Simulation summary

Ti2NbVO8 (space group P1, triclinic), neutral H in an interstitial position (H(i)), simulation box of 36 atoms by r2SCAN → maximum site-projected spin moment 1.392 Bohr magnetons
AlBN2 (space group Amm2, orthorhombic) by LDA (remark: doubtful: it relaxed to a cell whose proportions differ from the given one's by over 8%) → ΔE_mix vs. P-6m2 BN and P-6m2 AlN 213.2 meV/atom
GeSiO4 (space group Pmn21, orthorhombic), (100) slab, thickness t = 5.6 Å by PET-OMAD-S (machine-learned potential) → surface formation energy 1.2 J/m2
In2AlGaO6 (space group Cm, monoclinic) by PBE → effective mass of electrons 0.22 m₀
ZrTiO4 (space group P21, monoclinic), (001) slab, thickness t = 15.4 Å by PBE → calculated energy band gap 2.6 eV [experimental value: bulk ZrTiO4 (alloy, Pbcn): band gap = 3.65 eV (diffuse reflectance at room temperature)]
ZrTiSi4 (space group F222, orthorhombic) by LDA → N(E) within ~0.2 eV of E_F 0.357 states/eV per atom
HfSeTe (space group P3m1, trigonal) by LDA → N(E) within ~0.2 eV of E_F 0.245 states/eV per atom
GaF3 (space group R-3c, rhombohedral) by HSE06 → calculated widest DOS gap near the Fermi level E_F 7.107 eV, calculated occupied-unoccupied gap 7.107 eV [experimental value: band gap = 9.8 eV]
GaAl4Sb5 (space group R3m, rhombohedral), (11-20) slab, thickness t = 8.7 Å by TPSS → electron affinity χ 4.0 eV
wurtzite GaP (space group P63mc) by SCAN → calculated min. direct gap 1.647 eV [experimental value: GaP (P63mc): band gap = 2.19 eV (nanostructure, film, 10 K, photoluminescence excitation)]
Cs2TiF6 (space group P-3m1) by LDA → volume 17 Å³ per atom [experimental value: volume = 18.59 Å³/atom (295 K, diffraction)]
FeNiB (space group Fmmm, orthorhombic) by LDA → net magnetic moment μ 0.4 μB per atom
TaNb5As3P3 (space group C2, monoclinic), Se substituting for P (SeP) (next to 6 Nb), 1 of 9 replaced by PBEsol → a-axis length 4.787 angstrom, cell parameter along the b axis 11.50 angstrom, lattice parameter c 7.544 angstrom, ⟨d_NN⟩ (dopant site, 6-fold coordination) 2.594 angstrom, ΔV_atom/V_atom 0.586 %
cubic LuCu5, Fe substituting for Cu (FeCu) (16-fold site), 1 of 20 replaced by PBE → a-axis length 7.000 angstrom, ⟨d_NN⟩ (dopant site, 16-fold coordination) 2.925 angstrom, ΔV_atom/V_atom 0.209 %
CsI3 (space group Pnma, orthorhombic), (001) slab, thickness t = 15.7 Å by HSE06@PBE → electron affinity χ 3.8 eV
C15 ScIr2 (space group Fd-3m) by LAK → N(E) within ~0.4 eV of E_F 0.689 states/eV per atom
Hg (space group P63/mmc, hexagonal), (11-20) slab, thickness t = 16.2 Å by r²SCAN+D3(BJ)-ATM → surface formation energy 0.3 J/m2
InAlN2 (space group P3m1), Si substituting for N (next to 3 Al and 1 In), under +1.6% of biaxial strain in the (0001) plane (on the ordered crystal's own axes), 25% Si by PBEsol → a-axis length 3.360 angstrom, lattice parameter c 6.105 angstrom, ⟨d_NN⟩ (dopant site, 4-fold coordination) 2.474 angstrom, ΔV_atom/V_atom 13.12 %
FeCoC2O6 (space group R-3), In substituting for Co, 1 in 4 by LDA (remark: doubtful) → N(E) within ~0.4 eV of E_F 0.629 states/eV per atom, DOS spin polarization near E_F -95.66 %
Ba3SrZr4O12 (space group Im-3m, cubic) by rigid-ion Morse (force field) → Debye temperature from elastic wave velocities 559.4 K
Fe (space group I4/mmm, tetragonal), neutral Fe self-interstitial (Fe(i)), -1% biaxial (001) strain, 32-atom supercell, elemental reference states by EAM (force field) → energy of formation 2.7 eV
alpha-GeSe (space group Pnma, orthorhombic), freestanding sheet, layer count 4 by r²SCAN+rVV10 → IP 4.9 eV [experimental value: GeSe (orthorhombic (GeS-type, Pnma)): ionisation energy = 5.47 eV (photoemission)]
SnSi4C5 (space group R3m, rhombohedral), neutral Sn self-interstitial (Sn(i)), simulation box of 30 atoms by PBE → maximum change in position of a host atom 1.490 angstrom
ZrSi2 (space group C2/c, monoclinic) by r2SCAN → a-axis length 3.688 angstrom, cell parameter along the b axis 14.88 angstrom, lattice parameter c 3.663 angstrom
γ-TiCu (space group P4/nmm, tetragonal), (001) slab, thickness t = 17.5 Å by PBEsol → average nearest-neighbor distance 2.559 angstrom, film thickness measured between the outermost atomic centers 15.69 angstrom, closest atom–atom distance 2.520 angstrom
AlGa5As6 (space group Cm, monoclinic), (010) slab, thickness t = 6.1 Å by LDA → electron affinity χ 4.9 eV
3R-TaS2 (space group R3m, rhombohedral) by PBE+D3(BJ) → a-axis length 3.301 angstrom, lattice parameter c 17.84 angstrom, calculated density 7.253 g/cm³, average nearest-neighbor distance 2.468 angstrom, mean interlayer d-spacing 5.946 angstrom [experimental value: a = 3.32, c = 17.9 Å (3R); TaS2 (phase not stated): density = 6.86 g/cm³]
RuNiCu2Al4 (space group Cmmm, orthorhombic) by rSCAN → N(E) within ~0.4 eV of E_F 0.360 states/eV per atom
Ti2CoNiSi2 (space group Pmn21), (100) surface, 5.5 Å film by PBE → work function Φ 4.5 eV
GaAlPSb (space group P3m1, trigonal), (11-20) slab, thickness t = 8.2 Å by PBE+D3(BJ) → calculated min. direct gap 1.297 eV
wurtzite ZnO (space group P63mc), (10-10) surface, 14.2 Å film by PBE0@PBE → calculated min. direct gap 3.138 eV [experimental value: bulk ZnO (P63mc): band gap = 3.2 eV (300 K)]
Ge2BiSbTe5 (space group Cm) by PBEsol → volume 31 Å³ per atom